IrSbTe [P213]
functional: DFT-LDA
volume: 21.7 Å3/atom

C3 Ta2 Ti2 [C2/m]
functional: DFT (PBEsol)
volume: 11.8 Å3/atom

MgYAu2Zn2 [P-3m1]
functional: PET-OMat-S (machine-learned potential)
volume: 19.3 Å3/atom

V2GaC [P63/mmc], +3% biaxial strain in the (0001) plane
functional: MS-PBEl
volume: 12.2 Å3/atom

Cs2HgBr [Cmcm]
functional: hybrid DFT (HSE06)
volume: 53.1 Å3/atom

nickel germanide [Pmmn]
functional: DFT-LDA
volume: 12.3 Å3/atom
lab value: NiGe (Pnma): volume = 13.40 Å³/atom (diffraction)

HfTiZn4Al2 [P-6m2]
functional: BEEF-vdW
volume: 16.6 Å3/atom

Bi1 F4 Fr2 H2 K1 [I4/mmm]
functional: DFT (PBEsol)
volume: 22.0 Å3/atom

Ca1 Li4 Sb2 [R-3m]
functional: DFT (PBEsol)
volume: 21.2 Å3/atom

As1 Ba1 Ca1 Li2 Sb1 [C2/m]
functional: DFT (PBEsol)
remark: doubtful: it relaxed to a cell whose proportions differ from the given one's by over 8%
volume: 24.9 Å3/atom

NbNi2Al3 [P4/mmm]
functional: r²SCAN-L
volume: 13.3 Å3/atom

Ge1 Si1 Zr4 [I422], -4.5% (100) biaxial strain
functional: hybrid DFT (HSE06)
volume: 18.4 Å3/atom

BaSrSn2N4 [I-4], -1% uniaxial strain along [110]
functional: DFT (r2SCAN)
volume: 17.8 Å3/atom

Mo6 Nb1 Ta1 [P4/mmm]
functional: HISS
volume: 15.8 Å3/atom

InHfSb [P4/nmm]
functional: PET-OMat-S (machine-learned potential)
volume: 24.6 Å3/atom

Hf1 Nb1 Si1 [Ima2]
functional: OFR2
volume: 17.0 Å3/atom

Lu3 Sb2 Te2 Y1 [Cm]
functional: HISS
volume: 28.2 Å3/atom

S1 Se1 Sr5 Te3 [Cm]
functional: DFT (r2SCAN)
volume: 34.2 Å3/atom

Hf2SeS [Imma]
functional: AM05
volume: 18.2 Å3/atom

CaHgO2 [P63/mmc]
functional: PET-OMAD-S (machine-learned potential)
volume: 17.0 Å3/atom

CaZrF6 [R-3]
functional: DFT (PBEsol)
volume: 19.2 Å3/atom

B27 titanium monosilicide, -0.5% (001) biaxial strain
functional: hybrid DFT (HSE06)
volume: 14.5 Å3/atom

Al5 As1 P4 [Imm2]
functional: DFT (PBEsol)
volume: 20.9 Å3/atom

InB3N4 [P-43m]
functional: DFT (r2SCAN)
volume: 8.1 Å3/atom